First-principles data

Formula & Symmetry & Case & experimental value & Theory & Remark & Result \\
\hline
Al$_3$CuTi$_4$ & R3m & (11$\bar{2}$0) surface, 5.7 Å slab & - & HSE & doubtful: the cells may differ in a second way, such as a distortion that only some of them made, so their differences needn't come from the stated change & work function 3.61 eV \\
Rh4Cu5 & I4/mmm & - & - & r²SCAN & - & calculated band gap 0.00 eV \\
InSe$_3$ & P1 & - & - & PET-OMat-S+D3(BJ) (machine-learned potential) & - & bulk modulus 21 GPa \\
InAl$_4$P$_2$Sb$_3$ & Imm2 & - & - & r²SCAN & - & volume 26.6 Å³ per atom \\
SnBa$_2$Ge & Amm2 & (010) surface, 5.2 Å slab & - & r²SCAN & - & work function 1.84 eV \\
V$_3$O$_7$ & Pmmn & Cl$_{\mathrm{O}}$ defect (site 1 of 3), substitution level 1/28 & - & rVV10 & - & substitution energy 1.60 eV \\
TiSn$_2$O$_4$ & P4$_2$/mbc & - & - & r²SCAN & - & formation energy -2.24 eV per atom \\
CrLa$_2$O$_6$ & C2/c & (001) surface, 12.0 Å slab & bulk CrLa2O6 (C2/c): band gap = 2.39 eV (powder, diffuse reflectance absorption edge) & HSE & - & calculated band gap 3.26 eV \\
InPd$_2$SrSi & P4/nmm & Ca$_{\mathrm{Sr}}$ defect, Ca doping level: 12.5% & - & MS-B86bl & - & density of states within about 0.4 eV of the Fermi level 0.498 states/eV per atom \\
RuCaO$_3$ & P6$_3$22 & Na$_{\mathrm{Ca}}$ defect, substitution level 1/6 & - & MS-PBEl & - & density of states within about 0.4 eV of the Fermi level 0.548 states/eV per atom \\
MgZn3Se3Te & R3m & - & - & HISS+SOC & - & mean electron effective mass 0.16 electron masses \\
MoVNb$_2$ & Fm$\bar{3}$m & (110) surface, 8.9 Å slab & - & SevenNet-0 (machine-learned potential) & - & surface energy 2.50 J/m² \\